Simulation summary

We ran DFT (r2SCAN) on Na2Y2B2TeO10 [P21/c] and found that its computed lowest direct bandgap is 3.93 eV and its computed fundamental gap including spin–orbit effects is 3.91 eV. We ran hybrid DFT (HSE06) on RbCu2TaSe4 [Ama2] and found that its computed lowest direct bandgap is 2.59 eV, its computed fundamental gap including spin–orbit effects is 2.55 eV and its computed lowest direct bandgap including spin-orbit interaction is 2.57 eV. When Sr4SiAs4 [P-43n] is calculated with hybrid DFT (HSE06), the computed lowest direct bandgap is 1.73 eV and the computed fundamental gap including spin–orbit effects is 1.64 eV. We ran hybrid DFT (HSE06) on Tl2HgNpCl6 [R3] and found that its computed lowest direct bandgap is 2.76 eV. When Na3CuCl6 [R-3m] is calculated with hybrid DFT (HSE06), the computed lowest direct bandgap is 1.56 eV. When InGaVF6 [P312] is calculated with GW (G0W0 from r2SCAN), the computed lowest direct bandgap is 4.32 eV, the computed fundamental gap including spin–orbit effects is 4.30 eV, the quasiparticle renormalization factor Z at the VBM is 0.74 and the CBM quasiparticle weight Z is 0.84. We ran hybrid DFT (HSE06) on Rb2GeCl4F2 [C2/m] and found that its computed lowest direct bandgap is 4.51 eV and its computed fundamental gap including spin–orbit effects is 4.51 eV. We ran hybrid DFT (HSE06) on Ag3MnF7 [Cm] and found that its computed lowest direct bandgap is 1.05 eV. We ran r2SCAN+rVV10 on SrAgTaS4 [P2_1/m] and found that its computed lowest direct bandgap is 2.47 eV and its computed fundamental gap including spin–orbit effects is 2.22 eV. When β-silicon nitride is calculated with hybrid DFT (HSE06), the computed lowest direct bandgap is 6.00 eV and the computed fundamental gap including spin–orbit effects is 5.77 eV. In experiments on Si3N4 (Fd-3m), the band gap is 5.05 eV. In experiments on Si3N4 (amorphous), the band gap is 5.0 eV (approximate value). When Cs2BeGeSe4 [Fddd] is calculated with hybrid DFT (HSE06), the computed lowest direct bandgap is 3.04 eV and the computed fundamental gap including spin–orbit effects is 2.89 eV. When Ca2TiVO6 [C2/m] is calculated with hybrid DFT (HSE06), the computed lowest direct bandgap is 2.18 eV. When Cs2CeSm2S6 [C2/m] is calculated with hybrid DFT (HSE06) (remark: 4f levels left out), the computed lowest direct bandgap is 2.53 eV. When C2H2F5N3S [P2_1/c] is calculated with hybrid DFT (HSE06), the computed lowest direct bandgap is 5.98 eV and the computed fundamental gap including spin–orbit effects is 5.98 eV. We ran DFT (r2SCAN) on SnGe2O4 [P4_2/mbc] and found that its computed lowest direct bandgap is 2.09 eV and its computed fundamental gap including spin–orbit effects is 2.04 eV. We ran hybrid DFT (HSE06) on Rb2NdYS4 [P2/m] (remark: 4f levels left out) and found that its computed lowest direct bandgap is 3.16 eV. We ran hybrid DFT (HSE06) on Cs3AsO3 [P2_13] and found that its computed lowest direct bandgap is 4.51 eV and its computed fundamental gap including spin–orbit effects is 4.37 eV. We ran hybrid DFT (HSE06) on YbHCl [P4/nmm] and found that its computed lowest direct bandgap is 2.63 eV, its computed fundamental gap including spin–orbit effects is 1.98 eV and its computed lowest direct bandgap including spin-orbit interaction is 2.03 eV. When AgCrTiS4 [I2_12_12_1] is calculated with DFT (r2SCAN), the computed lowest direct bandgap is 0.18 eV. We ran r2SCAN+U on Li3Co4O8 [R-3m] and found that its computed lowest direct bandgap is 1.68 eV. When MnC6H2O4N2·2H2O [P-1] is calculated with r2SCAN+rVV10, the computed lowest direct bandgap is 0.63 eV. We ran hybrid DFT (HSE06) on C17H15ClCuN2O2 [P-1] and found that its computed lowest direct bandgap is 2.83 eV. We ran hybrid DFT (HSE06) on SrSnO2 [Pmmn] and found that its computed lowest direct bandgap is 1.89 eV, its computed fundamental gap including spin–orbit effects is 1.79 eV and its computed lowest direct bandgap including spin-orbit interaction is 1.89 eV. When K2HgZn2Se4 [C2/m] is calculated with hybrid DFT (HSE06), the computed lowest direct bandgap is 1.49 eV, the computed fundamental gap including spin–orbit effects is 1.48 eV and the computed lowest direct bandgap including spin-orbit interaction is 1.48 eV. When cubic potassium zinc fluoride is calculated with GW (G0W0 from r2SCAN), the computed lowest direct bandgap is 10.24 eV, the quasiparticle renormalization factor Z at the VBM is 0.81, the CBM quasiparticle weight Z is 0.88, the computed fundamental gap including spin–orbit effects is 8.35 eV and the computed lowest direct bandgap including spin-orbit interaction is 10.21 eV. When Rb3K2AgF6 [C2/m] is calculated with hybrid DFT (HSE06), the computed lowest direct bandgap is 5.16 eV and the computed fundamental gap including spin–orbit effects is 5.05 eV. We ran hybrid DFT (HSE06) on FrCeAuS3 [Cmcm] and found that its computed lowest direct bandgap is 1.88 eV, its computed fundamental gap including spin–orbit effects is 1.56 eV and its computed lowest direct bandgap including spin-orbit interaction is 1.69 eV. We ran hybrid DFT (HSE06) on SrYAlS4 [P2_1/m] and found that its computed lowest direct bandgap is 2.86 eV and its computed fundamental gap including spin–orbit effects is 2.66 eV. When Cs2ZnH4 [Pnma] is calculated with hybrid DFT (HSE06), the computed lowest direct bandgap is 5.01 eV and the computed fundamental gap including spin–orbit effects is 4.95 eV. We ran hybrid DFT (HSE06) on Cs3NdHo2Se6 [C2/m] (remark: 4f levels left out) and found that its computed lowest direct bandgap is 3.00 eV. When Na(O2)F2 [P-1] is calculated with hybrid DFT (HSE06), the computed lowest direct bandgap is 2.00 eV. When BaYbAgS3 [C2/m] is calculated with hybrid DFT (HSE06), the computed lowest direct bandgap is 1.03 eV.